{"formula": "6H-BaFeO3", "sg": "P63/mmc, hexagonal", "case": "rhenium-on-iron substitution (ReFe) (site 1 of 2), 1 in 6", "xc": "mBEEF", "remark": "doubtful: it includes the strain energy of another functional's geometry", "substitution energy [eV]": -1.05}
{"formula": "orthorhombic Pd4Cu5", "sg": "Immm, orthorhombic", "case": "neutral copper vacancy defect (VCu) (next to 8 Cu and 4 Pd), 27-atom cell, Cu-rich", "xc": "HSE06 hybrid DFT", "remark": "doubtful: it includes the strain energy of another functional's geometry", "formation energy [eV]": 1.21}
{"formula": "trigonal TiCoSi", "sg": "P31m, trigonal", "case": "rhenium-on-silicon substitution (ReSi) (next to 6 Co and 3 Ti), 1 in 9", "xc": "DFT (PBEsol)", "substitution energy [eV]": 2.99}
{"formula": "tetragonal Cu9ZnGa2", "sg": "P4/mmm, tetragonal", "case": "neutral copper vacancy defect (VCu) (site 2 of 4), 48-atom cell", "xc": "GAM", "density of states within about 0.4 eV of the Fermi level [states/eV per atom]": 0.284}
{"formula": "Y4RhNi", "sg": "C2/c", "case": "(001) surface, 7.6 Å film", "xc": "DFT (PBEsol)", "surface energy [J/m²]": 1.20}
{"formula": "cubic V3Ru", "sg": "Fm-3m, cubic", "case": "neutral vanadium vacancy defect (Va_{V}) (next to 8 V), 32-atom cell", "xc": "r2SCAN meta-GGA", "density of states within about 0.4 eV of the Fermi level [states/eV per atom]": 0.730}
{"formula": "trigonal Pt2PdNi3", "sg": "P3m1, trigonal", "xc": "WC", "density of states within about 0.2 eV of the Fermi level [states/eV per atom]": 1.561, "spin polarisation near the Fermi level [%]": -67.40, "largest spin moment on one atom [μB]": 0.827}
{"formula": "(110)-oriented tetragonal NbNi surface", "sg": "P4/mmm, tetragonal", "case": "9.6 Å film", "xc": "r2SCAN meta-GGA", "surface energy [J/m²]": 2.38}
{"formula": "(100)-oriented tetragonal CeTiGe surface", "sg": "P4/nmm, tetragonal", "case": "4.0 Å film", "xc": "GAM", "magnetic moment [μB per atom]": 0.90}
{"formula": "cubic La7In", "sg": "Fm-3m, cubic", "case": "neutral indium vacancy defect (VIn), 32-atom cell", "xc": "mBEEF", "density of states within about 0.4 eV of the Fermi level [states/eV per atom]": 1.359}
{"formula": "triclinic SrPt2In2", "sg": "P-1, triclinic", "case": "lead-on-indium substitution (PbIn) (4-fold site), 1 in 12", "xc": "HSE06 hybrid DFT", "density of states within about 0.4 eV of the Fermi level [states/eV per atom]": 0.391}
{"formula": "Zr3RuZn2", "sg": "P4/mmm", "xc": "r²SCAN+SOC", "volume [Å³ per atom]": 18.0}
{"formula": "Mn2Al5", "sg": "R-3m", "xc": "DFT (PBEsol)", "density of states within about 0.4 eV of the Fermi level [states/eV per atom]": 0.448}
{"formula": "Ca3Ni2Zn2Sb4", "sg": "P-3m1", "case": "Hg substituting for Zn, 1 in 6", "xc": "r2SCAN meta-GGA", "density of states within about 0.4 eV of the Fermi level [states/eV per atom]": 0.523}
{"formula": "tetragonal Mn2Fe4MgZnN2", "sg": "I4/mmm, tetragonal", "xc": "DFT-LDA", "remark": "doubtful: it includes the strain energy of another functional's geometry", "formation energy [eV per atom]": -0.19}
{"formula": "monoclinic Na4MgGe2Se6", "sg": "C2, monoclinic", "case": "potassium-on-sodium substitution (KNa) (site 4 of 4), 1 in 8", "xc": "r2SCAN meta-GGA", "calculated widest gap near the Fermi level [eV]": 2.223, "calculated gap between filled and empty levels [eV]": 2.223, "measured": "undoped Na4MgGe2Se6 (C2): band gap 2.53 eV (UV-vis-NIR diffuse reflectance)"}
{"formula": "monoclinic SrLa2Ag2Al7", "sg": "C2/m, monoclinic", "case": "indium-on-silver substitution (InAg), 1 in 6", "xc": "PET-MAD-S 1.6 (machine-learned potential)", "substitution energy [eV]": 0.31}
{"formula": "rhombohedral Ca4In3", "sg": "R-3, rhombohedral", "case": "neutral calcium vacancy defect (VCa) (next to 2 Ca and 6 In), 28-atom cell, In-rich", "xc": "r2SCAN meta-GGA", "formation energy [eV]": -0.26}
{"formula": "cubic Hf6In2N", "sg": "Fm-3m, cubic", "xc": "r2SCAN meta-GGA", "bulk modulus [GPa]": 137}
{"formula": "tetragonal LaPt2B2C", "sg": "I4/mmm, tetragonal", "case": "germanium-on-carbon substitution (GeC), 1 in 5", "xc": "DFT (PBEsol)", "density of states within about 0.4 eV of the Fermi level [states/eV per atom]": 0.378}
{"formula": "Heusler MnCo2Si", "sg": "Fm-3m, cubic", "case": "indium-on-manganese substitution (InMn), 1 in 8", "xc": "r2SCAN meta-GGA", "density of states within about 0.4 eV of the Fermi level [states/eV per atom]": 0.330, "net spin moment of the cell [μB]": 36, "largest spin moment on one atom [μB]": 3.212}
{"formula": "(001)-oriented orthorhombic CrCo2 surface", "sg": "Cmcm, orthorhombic", "case": "3.9 Å film", "xc": "DFT (PBEsol)", "remark": "doubtful", "mean distance to the nearest neighbour [Å]": 2.315, "distance between the film's outermost nuclei [Å]": 2.415, "shortest distance between two atoms [Å]": 2.298}
{"formula": "monoclinic Hf10PtSb5", "sg": "C2, monoclinic", "case": "neutral antimony vacancy defect (VSb) (next to 10 Hf), 32-atom cell", "xc": "r2SCAN meta-GGA", "mean outward shift of the defect site's first shell of neighbours [Å]": -0.101, "largest shift of a host atom [Å]": 0.359}
{"formula": "(010)-oriented orthorhombic MgCoAs surface", "sg": "Pnma, orthorhombic", "case": "7.9 Å film", "xc": "HISS", "remark": "doubtful", "calculated band gap [eV]": 0.40}
{"formula": "MnPd3PtZn3", "sg": "Pmmm", "xc": "r2SCAN meta-GGA", "density [g/cm³]": 11.17, "mean distance to the nearest neighbour [Å]": 2.651, "lattice constant a [Å]": 3.428, "lattice constant b [Å]": 4.079, "lattice constant c [Å]": 8.138, "mean distance from Pd to its 12 nearest neighbours [Å]": 2.733}
{"formula": "In5P2As3", "sg": "Cm", "case": "neutral In vacancy (site 5 of 5), 30-atom cell", "xc": "SCAN+rVV10", "remark": "doubtful: the moment doesn't fit the electron count, so bands are partly filled on this k-mesh", "net spin moment of the cell [μB]": 0.750, "largest spin moment on one atom [μB]": 0.298}
{"formula": "tetragonal Zr4VIrGa2", "sg": "I4/mmm, tetragonal", "xc": "DFT (PBEsol)", "remark": "doubtful: the cell and its end members may not have kept one structure", "energy of mixing from Zr5IrGa2 and V5IrGa2 in the I4/mmm structure [meV/atom]": -46.49}
{"formula": "TaMoSi", "sg": "P-62m", "case": "(10-10) surface, 17.9 Å film", "xc": "r2SCAN meta-GGA", "work function [eV]": 4.47}
{"formula": "(110)-oriented tetragonal Ni2AgCuIn8 surface", "sg": "P422, tetragonal", "case": "4.6 Å film", "xc": "HISS", "remark": "doubtful", "density of states within about 0.2 eV of the Fermi level [states/eV per atom]": 0.440}
{"formula": "NaCrF6", "sg": "Fm-3m", "xc": "SevenNet-l3i5 (machine-learned potential)", "bulk modulus [GPa]": 21}
{"formula": "orthorhombic Cu2NiIn", "sg": "Cmcm, orthorhombic", "xc": "SevenNet-l3i5 (machine-learned potential)", "bulk modulus [GPa]": 126}
{"formula": "(100)-oriented tetragonal MgCd2Hg2S5 surface", "sg": "I-4m2, tetragonal", "case": "4.1 Å film", "xc": "DFT-LDA", "electron affinity [eV]": 3.86}